Calculated properties

Q: What does DFT (PBEsol) give for ZnAg<sub>2</sub>Mg<sub>5</sub> in Pbam?
A: The density of states within about 0.4 eV of the Fermi energy is 0.298 states/eV per atom.

Task: estimate the LDA+U result for MnCuCs<sub>2</sub>I<sub>2</sub>Cl<sub>4</sub> in Fmmm.
Answer: maximum site-projected spin moment 4.417 μ_B

Task: estimate the HISS result for a (100) film of InGa3 (about 8 Å thick ({110} on the underlying tetragonal axes), with Sn for the outermost Ga).
Answer: density of states within about 0.2 eV of the Fermi energy 0.389 states/eV per atom

Task: estimate the DFT (PBEsol) result for the Ti<sub>4</sub>CSb<sub>2</sub>(0 0 1) surface in I4/mmm (slab thickness = 21.0 Å).
Answer: E<sub>surf</sub> 0.8 J/m^2

Task: estimate the hybrid DFT (HSE06) result for BeCs<sub>4</sub>P<sub>2</sub> in R-3m.
Answer: lattice parameter along the a axis 6.110 angstrom, c 26.57 angstrom, density 3.494 g/cm³, mean distance to the closest neighbouring atom 2.917 angstrom and smallest interatomic separation 1.991 angstrom

Q: What does DFT (r2SCAN) give for the (10-10) surface of wurtzite InN in P63mc (12.3 Å film)?
A: The mean distance to the closest neighbouring atom is 2.115 angstrom, the film thickness t from the outermost nuclear positions is 10.25 angstrom and the smallest interatomic separation is 2.044 angstrom.

Q: What does vdW-DF3-opt2 give for substitutional Mg on the Zr site in Zr<sub>2</sub>Si (dizirconium silicide) in I4/mcm (1 in every 16 substituted)?
A: The density of states within about 0.4 eV of the Fermi energy is 0.683 states/eV per atom.

Q: What does DFT-LDA give for a film with its surfaces parallel to the (110) planes of Cu<sub>2</sub>PdPt (approximately 8 Å thick, with Ag on the outermost Cu sites)?
A: The work function Φ is 5.2 eV.

Q: What does DFT (PBEsol) give for GaAuZr in Pnma?
A: The Debye temperature from elastic wave velocities is 326.4 K.

Q: What does DFT (r2SCAN) give for NbTaHfC<sub>3</sub> in P4mm?
A: The lattice parameter along the a axis is 3.201 angstrom and the c is 13.56 angstrom.

Q: What does r2SCAN+SOC give for substitutional Pb on the Ag site (site 1 of 7) in In<sub>2</sub>Ag<sub>7</sub>Au<sub>3</sub> in P3m1 (1 in every 28 substituted) (remark: doubtful: it includes the strain energy of another functional's geometry)?
A: The substitution energy is 0.3 eV.

Task: estimate the BLYP+D3(BJ) result for RbZnAuTe2 in Cmme.
Answer: direction-averaged hole mass m<sub>h</sub> (harmonic mean) 0.590 m₀

Q: What does hybrid DFT (HSE06) give for a neutral missing Au atom (site 3 of 6) in Zn<sub>2</sub>Au<sub>10</sub>Sr in P-1 (26-atom supercell, elemental reference states) (remark: doubtful: it includes the strain energy of another functional's geometry)?
A: The E<sub>f</sub> is 0.8 eV.

Q: What does hybrid DFT (HSE06) give for neutral antisite Al on the Y sublattice in Al<sub>3</sub>GaCu<sub>4</sub>Y<sub>2</sub> in P-4m2 (30-atom supercell)?
A: The density of states within about 0.4 eV of the Fermi energy is 0.352 states/eV per atom.

Q: What does DFT (r2SCAN) give for a neutral C interstitial in MgWRh6 in P4/mmm (32-atom cell)?
A: The largest host-atom relaxation distance is 0.080 angstrom.

Task: estimate the Stillinger-Weber (force field) result for Zn<sub>3</sub>Hg<sub>2</sub>Se<sub>2</sub>S<sub>2</sub>Te in Pm.
Answer: bulk modulus B<sub>0</sub> 75 GPa

Q: What does DFT (PBEsol) give for substitutional Mg on the In site in InAg<sub>2</sub>Ho in Fm-3m (1 in every 8 substituted)?
A: The net μ<sub>spin</sub> per cell is 29.22 μ_B and the maximum site-projected spin moment is 3.607 μ_B.

Task: estimate the hybrid DFT (HSE06) result for Sr<sub>2</sub>CuO<sub>3</sub> (distrontium cuprate) in Immm (remark: doubtful: the cells may be in different spin or electronic states, so their differences needn't come from the stated change).
Answer: calculated energy gap 0.0 eV
Measurements on Sr2CuO3 (Immm) find a band gap of 1.5 eV (single-chain cuprate).

Q: What does DFT (PBEsol) give for In3Ga2Sb5 in I-4m2?
A: The VRH shear modulus G is 23.24 GPa, the Young's modulus (Voigt–Reuss–Hill average) is 59.59 GPa, the C11 is 79.79 GPa, the C12 is 21.73 GPa, the C13 is 34.98 GPa and the C33 is 67.37 GPa.

Q: What does DD-r2SCANH give for a neutral missing F atom in Na<sub>2</sub>TiF<sub>6</sub> (sodium fluorotitanate) in P-31m (27-atom supercell)?
A: The calculated largest E<sub>g</sub> near the Fermi energy is 4.980 eV, the calculated E<sub>LUMO</sub> − E<sub>HOMO</sub> is 4.787 eV, the net μ<sub>spin</sub> per cell is 1 μ_B and the maximum site-projected spin moment is 0.752 μ_B.

Task: estimate the DFT-LDA result for Ta7BiGa4C4 in P-3m1 (far pair).
Answer: density of states within about 0.4 eV of the Fermi energy 0.404 states/eV per atom

Task: estimate the MACE-MPA-0 (machine-learned potential) result for Cd<sub>2</sub>Ba<sub>2</sub>Se<sub>3</sub>SO<sub>16</sub> in P1.
Answer: average volume per atom 15 Å3/atom

Q: What does DFT-LDA give for the CoZrSi(0 0 1) surface in Pnma (slab thickness = 7.0 Å) (remark: doubtful: it includes the strain energy of another functional's geometry)?
A: The E<sub>surf</sub> is 2.9 J/m^2.

Q: What does r2SCAN+SOC give for substitutional Sn on the Al site in AlNb<sub>4</sub>C<sub>2</sub> in Cmcm (1 in every 4 substituted)?
A: The density of states within about 0.4 eV of the Fermi energy is 0.418 states/eV per atom.

Task: estimate the SCAN+rVV10 result for a neutral Ti interstitial in Ni<sub>2</sub>TiHfGe<sub>4</sub> in P4mm (32-atom supercell, elemental reference states) (remark: doubtful: it includes the strain energy of another functional's geometry).
Answer: E<sub>f</sub> 1.1 eV

Task: estimate the DFT (PBEsol) result for a neutral missing O atom in TiSiO<sub>4</sub> (titanium orthosilicate) in F-43m (24-atom supercell).
Answer: calculated largest E<sub>g</sub> near the Fermi energy 2.515 eV and calculated E<sub>LUMO</sub> − E<sub>HOMO</sub> 2.515 eV

Task: estimate the hybrid DFT (HSE06) result for the Sn<sub>3</sub>RhCa<sub>3</sub>(0 0 1) surface in C2/m (slab thickness = 14.2 Å).
Answer: density of states within about 0.2 eV of the Fermi energy 0.412 states/eV per atom

Q: What does hybrid DFT (HSE06) give for the (010) surface of MgIn3Sn2 in Cmmm (7.1 Å film) (remark: doubtful: it includes the strain energy of another functional's geometry)?
A: The E<sub>surf</sub> is 0.3 J/m^2.

Task: estimate the hybrid DFT (HSE06) result for substitutional Co on the Ru site in a sheet of RuI<sub>3</sub> (ruthenium(III) iodide) (1 in every 8 substituted) (remark: doubtful: the cell isn't fully relaxed).
Answer: calculated largest E<sub>g</sub> near the Fermi energy 1.356 eV, calculated E<sub>LUMO</sub> − E<sub>HOMO</sub> 1.356 eV, net μ<sub>spin</sub> per cell 5 μ_B and maximum site-projected spin moment 0.841 μ_B

Task: estimate the MACE-MPA-0 (machine-learned potential) result for CdPb<sub>4</sub>S<sub>5</sub> in Immm.
Answer: average volume per atom 26 Å3/atom

Q: What does PET-OMAD-S (machine-learned potential) give for Ni<sub>3</sub>CdO<sub>4</sub> in Pm-3n?
A: The average volume per atom is 10 Å3/atom.

Task: estimate the DFT (r2SCAN) result for Y5S7 in C2/m.
Answer: lattice parameter along the a axis 12.85 angstrom, b-axis lattice constant 3.810 angstrom and c 11.61 angstrom